First-principles data

compound, space group, system, functional, remark, result, expt.
TiNbV2N4, P3m1, -3% biaxial strain in the (0001) plane, PBEsol, -, D(E) averaged from about 0.2 eV below to about 0.2 eV above EF 0.466 states/eV per atom; E(ε) − E(0) 40.26 meV atom⁻¹; mean biaxial stress (tension positive) -21.18 GPa, -
Ni3TeO6, R3, -, SevenNet-0 (machine-learned potential), not the ground state, volume 10.7 A^3/atom, volume = 10.34 Å³/atom (diffraction)
Ni3AgCuIn, P3m1, -, PBE, -, computed band-gap energy 0.00 eV, -
Ba3Si6N2O12, P-3, -, HSE06@PBE, -, computed Eg (direct) 6.582 eV, -